Simulation summary

Q: What does r2SCAN+D3(BJ)-ATM give for rubidium bisulfide (P2_1/m) (+1.5% biaxial strain parallel to (010))?
A: The total (electronic + ionic) dielectric constant is 6.

Q: What does MS1 give for MgAuF4 (P2_1/c)?
A: The E_f is -2.1 eV/atom.

Task: estimate the DFT-PBEsol result for germanium disulphide (I-42d) (-1.2% biaxial strain parallel to (110)).
Answer: theoretical E_gap 2.3 eV
In experiments on unstrained GeS2 (amorphous), the optical gap is 3.07 eV.

Q: What does r2SCAN+D4 give for MgBiO3 (R-3) (remark: without LO-TO splitting)?
A: The ω_max(Γ) is 594 cm-1.

Task: estimate the N12-SX result for Sn2BiNbO6 (R3).
Answer: theoretical minimum direct band gap 3.370 eV

Q: What does PET-MAD-S 1.6+D3(BJ) (machine-learned potential) give for InGa4Sb3P2 (Imm2)?
A: The modulus of rigidity (Hill average) is 33.66 GPa, the polycrystalline Young's modulus (Hill) is 84.70 GPa, the highest Γ-point phonon frequency of the simulation cell is 354.5 cm-1, the enthalpy of mixing ΔH_mix from the Imm2 end members InGa4Sb5 and InGa4P5 is 51.72 meV/atom, the polycrystalline Poisson's ratio ν (Hill average) is 0.258 and the empirically predicted hardness HV is 5.083 GPa.

Q: What does DFT-PBEsol give for Rb3TlCl4 (I4/mmm) (-1.5% biaxial strain parallel to (100))?
A: The direction-averaged optical dielectric constant is 2.931 and the polarization-averaged long-wavelength refractive index is 1.712.

Q: What does HISS+SOC give for TaAsO5 (P4/nmm) (constrained to the TaPO5 lattice)?
A: The theoretical E_gap is 6.7 eV.

Task: estimate the DFT-PBEsol result for MgLa3Y2 (P4/mmm).
Answer: E_f 0.0 eV/atom

Task: estimate the HISS+SOC result for Cd2SnSiP4 (I-4) (-1.2% biaxial strain in the (110) plane).
Answer: theoretical minimum direct band gap 2.364 eV

Task: estimate the DFT-PBEsol result for dhcp palladium (-0.8% [11-20] uniaxial strain).
Answer: lowest optical phonon frequency at Γ (imaginary shown as negative) 54.74 cm-1

Task: estimate the DFT-PBEsol result for In4PAs2Sb (Pmm2).
Answer: bulk modulus B0 54 GPa

Q: What does DFT-PBEsol give for Ti3Pt3Ge2Sn (I-4m2)?
A: The harmonic mean of the directional hole effective masses is 0.672 mₑ, the modulus of rigidity (Hill average) is 63.03 GPa, the polycrystalline Young's modulus (Hill) is 167.3 GPa, the C11 is 256.0 GPa and the C12 is 95.93 GPa.

Q: What does HSE06+BSE give for SnHfSi2O8 (Cmmm)?
A: The n_BSE(589 nm) is 2.003.

Q: What does MS0 give for TaMn4Ru (F-43m)?
A: The average DOS within approximately ±0.2 eV of the Fermi level is 0.770 states/eV per atom.

Task: estimate the SCAN result for VRuGe (P-6m2).
Answer: E_f -0.3 eV/atom

Task: estimate the PET-OMAD-S (machine-learned potential) result for Au2ZnCl4 (I-4).
Answer: E_f -0.4 eV/atom

Task: estimate the DFT-r2SCAN result for BaPdSiGe2 (I4mm).
Answer: E_f -0.6 eV/atom

Task: estimate the DFT-PBEsol result for Nb6CN5 (P-3m1).
Answer: average DOS within approximately ±0.4 eV of the Fermi level 0.445 states/eV per atom, modulus of rigidity (Hill average) 160.4 GPa, polycrystalline Young's modulus (Hill) 413.2 GPa, C11 533.1 GPa, C12 193.8 GPa and C13 250.3 GPa

Task: estimate the DFT-r2SCAN result for Pb4Ge3Sn (Cm).
Answer: mean Pb-site bond distance (CN = 4) 3.148 angstrom

Task: estimate the PET-OMAD-S (machine-learned potential) result for Ge3Pb6C (R3m).
Answer: C44 6.83 GPa, polycrystalline Poisson's ratio ν (Hill average) 0.401, polycrystalline longitudinal elastic wave velocity vl 2.524 km s⁻¹, transverse wave speed cT in a polycrystalline solid 1.028 km s⁻¹ and ΘD (elastic) 110.7 K

Q: What does DFT-r2SCAN give for Ir5Pt (Cmmm) (-1% biaxial strain in the (001) plane)?
A: The a is 3.817 angstrom, the lattice constant b is 11.49 angstrom, the c-axis length is 3.888 angstrom, the ρ_calc is 22.51 g/cm³, the average nearest-neighbor distance is 2.679 angstrom and the minimum distance from Ir to its nearest neighbors is 2.642 angstrom.

Q: What does LAK give for Mo2AsP (Imm2)?
A: The theoretical E_gap is 0.0 eV.

Q: What does PET-MAD-S 1.6 (machine-learned potential) give for Y2ScAlN4 (Pmmm)?
A: The lowest optical phonon frequency at Γ (imaginary shown as negative) is -311.2 cm-1.

Task: estimate the DFT-PBEsol result for TaWMo2Si8 (Pmmm).
Answer: electrical resistivity at 300 K 23 micro-ohm cm

Task: estimate the rMS-RPBEl result for AuAg2Sn2Sb (R-3m).
Answer: E_f 0.2 eV/atom

Q: What does DFT-HSE06 give for GaAlO2 (R-3m) (+1.2% [1-100] uniaxial strain) (remark: without LO-TO splitting)?
A: The ω_max(Γ) is 726 cm-1.

Task: estimate the DFT (LDA) result for PdAlSb (F-43m).
Answer: E_f -0.5 eV/atom

Task: estimate the DFT-PBEsol result for Au2CuSbSe4 (I-42m).
Answer: C33 76.92 GPa, C44 19.26 GPa, highest Γ-point phonon frequency of the simulation cell 198.1 cm-1, polycrystalline Poisson's ratio ν (Hill average) 0.418, polycrystalline longitudinal elastic wave velocity vl 3.345 km s⁻¹ and transverse wave speed cT in a polycrystalline solid 1.257 km s⁻¹

Q: What does r2SCAN+rVV10 give for β-cristobalite silicon(IV) oxide (I-42d)?
A: The theoretical minimum direct band gap is 6.559 eV.
When SiO2 (P42/mnm) is measured, the optical gap is 8.75 eV (single crystal, 290 K, optical absorption threshold).

Task: estimate the DFT (LDA) result for Hg3ZnSeS2Te (Cm).
Answer: theoretical E_gap 0.0 eV

Q: What does mBEEF give for InGaB2P4 (Amm2)?
A: The E_f is -0.1 eV/atom.